r2SCAN predicts that Sr2Co2ScN3 (P2/m) has an atomic volume of 16.3 A^3/atom.
r2SCAN+rVV10 predicts that CuMoS2 (P-1) has a ρ of 5.92 g/cm^3, an energy above the convex hull of competing phases of 96 meV per atom and a cohesive energy Ec of 4.72 eV atom⁻¹.
r2SCAN gives Mn6AlSi (P4/mmm) a bulk modulus of 126 GPa.
r2SCAN+rVV10 predicts that the (0001) surface plane of Ti3Sb2S8 (R-3m) has a specific surface energy of 0.19 J m⁻².
r2SCAN+rVV10 gives ThSb (Fm-3m) a bulk modulus of 87 GPa. In experiments on it, the bulk modulus is 84 GPa (high-pressure X-ray diffraction).
r2SCAN predicts that Sc4B (Cmcm) has a highest magnetic moment on any atom of 0.65 Bohr magnetons, a magnetization of 0.04 T, an abs(P(EF)) of 35 % and an E(lowest non-FM order) − E(FM) of -14 meV per magnetic atom.
r2SCAN+rVV10 predicts that MoP4 (Pmc21) (spin polarisation off) has a formation energy per atom of -0.25 eV atom⁻¹.
r2SCAN+rVV10 predicts that Mg2Sc2Te5 (P-1) has a formation energy per atom of -1.23 eV atom⁻¹.
r2SCAN+rVV10 predicts that YMoSbO7 (C2/c) has a ρ of 5.42 g/cm^3, an energy above the convex hull of competing phases of 58 meV per atom and a cohesive energy Ec of 5.71 eV atom⁻¹.
r2SCAN+U gives FrFe2Cl7 (P2/c) a highest magnetic moment on any atom of 3.98 Bohr magnetons, a magnetization of 0.00 T and an E(lowest non-FM order) − E(FM) of -44 meV per magnetic atom.
PET-OMat, anharmonic (SCPH), on a structure that the potential relaxed and DFT didn't gives Ni6Pd8In (Fmmm) (temperature: 300) a MLIP-based SCPH lowest static phonon frequency of the superlattice at room temperature of 19 cm^-1, a lowest static phonon frequency among unit-cell-doubling modes at room temperature from SCPH using a machine-learning interatomic potential of 45 cm^-1, a degree of anharmonicity at room temperature with zero-point vibrations included (SCPH, ML potential) of 0.23, a F_vib(300 K, SCPH, MLIP) of -27.2 meV per atom, an onset temperature of phonon stability (SCPH, ML potential) of 0.0 K and an anharmonicity measure σ^A at room temperature without zero-point motion (SCPH, machine-learned potential) of 0.23.
r2SCAN+U predicts that Ti11V13O54 (P-1) (remark: the magnetic order is undecided) has a magnetic moment per atom of 0.01 μB per atom.
r2SCAN+U gives NiFe2SnO6 (Pnnm) a formation energy per atom of -1.64 eV atom⁻¹.
r2SCAN+rVV10 predicts that CuBi3 (P-3) has a formation energy per atom of 0.10 eV atom⁻¹.
r2SCAN predicts that ordered In0.25Al0.75N (P21) has a formation energy per atom of -1.23 eV atom⁻¹.
r2SCAN gives Sr2SnWO6 (P-3) a formation energy per atom of -2.61 eV atom⁻¹.
r2SCAN gives Sc6Ni12Cu6Ga14Ge (Pmm2) a ρ of 7.47 g/cm^3, an energy above the convex hull of competing phases of 28 meV per atom, a cohesive energy Ec of 4.26 eV atom⁻¹ and a density of states at the Fermi level of 0.51 per eV per atom.
r2SCAN+rVV10 gives Ti3NbP5 (C2/c) a ρ of 4.28 g/cm^3, an energy above the convex hull of competing phases of 168 meV per atom, a cohesive energy Ec of 5.35 eV atom⁻¹ and a density of states at the Fermi level of 0.49 per eV per atom.
r2SCAN predicts that Sr4MgPdSi2 (I4/mcm) has a formation energy per atom of -0.47 eV atom⁻¹.
r2SCAN predicts that Ca2MnTaO6 (P21/c) has a magnetic moment per atom of 0.00 μB per atom.
r2SCAN gives Ca2Sb2O7 (P3121) a magnetic moment per atom of 0.00 μB per atom.
r2SCAN gives Cu2Zn2O3 (P42/nmc) a formation energy per atom of -1.03 eV atom⁻¹.
r2SCAN+rVV10 gives TiSe2 (R-3c) (element: Mg) an avg. E_bind per interstitial Mg atom of 2.08 eV, a V_avg for Mg intercalation of 1.04 V, a volume expansion upon Mg insertion of 1.0 %, a magnesium atoms accommodated per host formula unit of 0.070 and an energy above competing phases after full Mg insertion of 17 meV per atom.
r2SCAN gives the (11-1) surface of CaC2 (P-1) a specific surface energy of 0.71 J m⁻².
r2SCAN gives K5In7 (P4/mmm) a formation energy per atom of -0.17 eV atom⁻¹.
r2SCAN gives Ra2Ag3Au6 (R-3c) (spin polarisation off) a computed electronic band gap of 0.00 eV.
derived from DFT (r2SCAN) gives Ba2V3(PF6)F18 (P1) an energy gap Eg of the r²SCAN calculation used as input to G₀W₀ of 3.29 eV.
r2SCAN gives Sr5O4 (Pmmn) a magnetic moment per atom of 0.00 μB per atom.
r2SCAN predicts that YTi3N5 (Cmcm) has a ρ of 5.23 g/cm^3, an energy above the convex hull of competing phases of 19 meV per atom, a cohesive energy Ec of 6.45 eV atom⁻¹ and a density of states at the Fermi level of 0.02 per eV per atom.
r2SCAN gives CuZn2O3 (Pm) an atomic volume of 11.3 A^3/atom.
r2SCAN predicts that Li5NbO4 (C2/c) has a magnetic moment per atom of 0.00 μB per atom.
HSE06 predicts that TlIn5S8 (C2/m) has a computed electronic band gap of 2.60 eV.